Simulation summary

MgCd2Zn3O6 [P3m1]; DFT-PBE; a-axis length: 3.383 Å; lattice constant c: 16.72 Å
W2MoN3 [P-6m2, #187], titanium incorporated on the tungsten sublattice (Ti_W), 1 out of 8; MACE-MPA-0 (machine-learned potential); substitution energy E_sub: -2.7 eV
B4 magnesia, (11-20) surface, 5.0 Å thin film; hybrid DFT (HSE06); calculated E_gap: 4.2 eV; vs experimental value: bulk MgO (Fm-3m): band gap 7.6 eV
Ga2TeSe [R3m], sheet, 3 layers; PET-MAD-S 1.6+D3(BJ) (machine-learned potential); cleavage energy Ecl: 0.3 J/m2
CdZnSe2 [P3m1, #156]; DFT (r2SCAN); calculated minimum direct band gap: 1.222 eV; vs experimental value: CdZnSe2 (alloy, F-43m): band gap 2.1 eV (experimental value quoted from Adachi's 2009 compilation)
CdHgZn2S4 [P3m1, #156], antimony incorporated on the zinc sublattice (Sb_Zn) (site 2 of 2), 1 out of 8; MACE-MPA-0 (machine-learned potential); substitution energy E_sub: 2.3 eV
Ni6Ge2P [P-62m, #189]; DFT-PBEsol; a-axis length: 6.113 Å; lattice constant c: 3.153 Å; calculated density: 8.599 g cm⁻³; mean NN distance: 2.280 Å; minimum atomic pair distance r_min: 2.208 Å
molybdenum ditelluride [P21/m, #11], ultrathin sheet, 2 layers thick; PBE+D3(BJ); cleavage energy Ecl: 0.6 J/m2
caesium selenide [Pnma, #62], (001) surface, 5.3 Å thin film; DFT-PBEsol; specific surface energy: 0.1 J/m2
HfGeSn4N8 [Pm, #6]; DFT-PBEsol; enthalpy of mixing ΔH_mix from the P21/m end members GeSn2N4 and HfSn2N4: 27.30 meV per atom
aluminum arsenide, thin film exposing the (110) face, approximately 10 Å thick, with Sb on the outermost As sites; rSCAN; VBM depth below vacuum: 5.0 eV
VSnTe4 [P2/m, #10], neutral carbon interstitial (C_i), cell size N_atoms = 24; r²SCAN+rVV10; N(E) within ~0.4 eV of EF: 0.586 states/eV per atom; spin polarisation near the Fermi level: 8.06 %; total spin magnetic moment of the cell: 0.572 μ_B; largest single-site spin moment (m_max): 1.773 μ_B
Sn2Ge5Si [R3m, #160], neutral silicon-on-germanium antisite (Si_Ge) (site 2 of 5), 32-atom cell, chemical potentials of the pure elements; DFT-PBE; formation enthalpy: 0.1 eV
B1 lithium chloride, (110) surface, 20.0 Å thin film; DFT-PBE; specific surface energy: 0.3 J/m2
germanium diselenide [P-3m1, #164], ultrathin sheet, 4 layers thick; r²SCAN+D3(BJ); cleavage energy Ecl: 0.3 J/m2
α-ZrSi [Pnma]; DFT (LDA); N(E) within ~0.4 eV of EF: 0.318 states/eV per atom
hafnium dioxide [P42/nmc, #137], neutral oxygen-site vacancy (V_O), biaxially strained by -3% in the (001) plane, supercell of 24 atoms, oxygen-rich; optB86b-vdW (remark: doubtful: it includes the strain energy of another functional's geometry); formation enthalpy: 6.3 eV
Ge4SnSiN8 [P1, #1], neutral silicon-on-germanium antisite (Si_Ge) (site 3 of 4), 28-atom cell, chemical potentials of the pure elements; RPBE (remark: doubtful: it includes the strain energy of another functional's geometry); formation enthalpy: -2.6 eV
Sc5AlIn2N8 [P2, #3]; PET-MAD-S 1.6+D3(BJ) (machine-learned potential); polycrystalline transverse sound velocity: 5.090 km s⁻¹; Debye temperature derived from elastic moduli: 750.7 K
Fe3Co2Al [P4/mmm]; MACE-MPA-0 (machine-learned potential); lowest optical-branch frequency at the BZ center (negative for an imaginary mode): 134.8 cm-1
Hf3MoW2N6 [P-62m, #189]; DFT-PBEsol; volume per atom: 11 A^3/atom
LaIr3Ge2 [P6/mmm, #191], neutral lanthanum-site vacancy (V_La), cell size N_atoms = 36; DFT (r2SCAN); average outward relaxation of the first-neighbor shell around the defect: -0.023 Å; largest displacement of a host atom: 0.309 Å
Ge4SSeTe2 [Cm], (010) surface, 4.0 Å film; DFT-PBE; calculated minimum direct band gap: 0.819 eV
Zn3CdTe2Se2 [Fmm2, #42]; DFT-PBE; volume per atom: 28 A^3/atom